First-principles data

According to GGA-PBE, hexagonal mercury(II) sulfide (HgS) in P6₃mc, #186 has a volume of 27.1 Å³ per atom. In experiments on HgS (F-43m), the volume is 25.05 Å³/atom (diffraction).
According to GGA-PBEsol, tetragonal ScSnSe₂I in I4̄m2, #119 has an elastic constant C33 of 76.37 GPa, an elastic constant C44 of 7.45 GPa and a hole mass (harmonic mean over directions) of 0.205 m_e.
At the rVV10 level, triclinic WMoTeSe₃ in P1, #1 (+2% uniaxial deformation along [001]) (remark: doubtful: it relaxed to a cell whose proportions differ from the given one's by over 8%) shows a calculated band gap of 0.70 eV.
According to GGA-PBE, rhombohedral BiSb₇ in R3m, #160 has an elastic constant C44 of 22.00 GPa, a Poisson's ratio (Hill average) of 0.249, a longitudinal speed of sound in a polycrystal of 3.003 km/s, a transverse speed of sound in a polycrystal of 1.737 km/s and an elastic Debye temperature of 179.5 K.
At the GGA-PBE level, PtNi5 in Cmmm (spins ferromagnetic) shows a density of states within about 0.4 eV of the Fermi level of 1.502 states/eV per atom, a spin polarisation near the Fermi level of -64.77 % and a largest spin moment on one atom of 0.747 μB.
According to GGA-PBE, orthorhombic LaAu in Cmcm, #63 has a volume of 27.9 Å³ per atom.
At the r²SCAN level, rhombohedral Pd₄Al₃Sn in R3, #146 shows a volume of 15.4 Å³ per atom.
At the DFT-LDA level, trigonal MgZnO₂ in P3m1, #156 shows a formation energy of -2.35 eV per atom.
At the GGA-PBE level, HfTiZr2S8 in C222 (+1.5% biaxial strain in the (100) plane) shows an energy relative to the unstrained cell of 1.948 meV/atom and a mean in-plane stress, positive in tension of 0.962 GPa.
At the r²SCAN+D3(BJ) level, monoclinic SnPtSSe₃ in Pm, #6 shows a formation energy of -0.47 eV per atom.
According to GGA-PBEsol, tetragonal cadmium indium selenide (CdIn₂Se₄) in I4̄, #82 (lattice parameters set to ZnIn₂Se₄ values) has a mean distance to the nearest neighbour of 2.584 Å and a mean distance from the Cd site to its 4 nearest neighbours of 2.610 Å.
According to GGA-PBE, tetragonal In₃GaTe₄ in I422, #97 (at 0.5 GPa) has a calculated band gap of 0.00 eV.
According to r²SCAN, monoclinic Hf₃CN₂ in P2₁/m, #11 (ε_biax = -2% in the (001) plane) has a calculated band gap of 0.00 eV.
According to rev-vdW-DF2, Ge2SbAlSe5 in P3m1 (remark: doubtful: the gap is so narrow that the bands may be inverted) has a mean electron effective mass of 0.24 electron masses.
According to SevenNet-l3i5 (machine-learned potential), Zr6AlSb in C2/m (-1% biaxial strain in the (001) plane) has a volume of 21.9 Å³ per atom.
At the PBEsol+U level, hexagonal ErNb in P6̄m2, #187 shows a density of states within about 0.2 eV of the Fermi level of 1.196 states/eV per atom, a mean Fermi velocity of 3.112 10⁵ m/s, a spin polarisation near the Fermi level of -5.81 % and a largest spin moment on one atom of 2.991 μB.
According to MACE-MPA-0 (machine-learned potential), rhombohedral InGaS₃ in R32, #155 has a shear modulus (Hill average) of 21.20 GPa, a Young's modulus (Hill average) of 58.42 GPa, an elastic constant C11 of 121.6 GPa, an elastic constant C12 of 77.73 GPa, an elastic constant C13 of 49.63 GPa and an elastic constant C33 of 124.4 GPa.
According to r²SCAN+D3(BJ), rhombohedral SnSi₄C₅ in R3m, #160 has a volume of 11.3 Å³ per atom.
According to SevenNet-l3i5 (machine-learned potential), hexagonal In₂GaAlSe₆ in P6̄m2, #187 has a bulk modulus of 52 GPa.
At the r²SCAN level, trigonal K₂PtC₂ in P3̄m1, #164 shows a volume of 23.7 Å³ per atom.
At the PBE+D3(BJ) level, monoclinic W₂V₂S₇Se in Pm, #6 shows a volume of 17.3 Å³ per atom.
According to DFT-LDA, WGe2SiO8 in C2/m has a formation energy of -2.24 eV per atom.
At the PET-OMat-S (machine-learned potential) level, a 2D slab of GeSc₂Te₄ (uniaxial ε = +0.8% along the shortest lattice translation) shows an energy relative to the unstrained cell of 0.333 meV/atom and a uniaxial stress, positive in tension of 0.620 N/m.
According to optB88-vdW, tetragonal La₂Ag₄TlCd in P4/mmm, #123 has a volume of 23.7 Å³ per atom.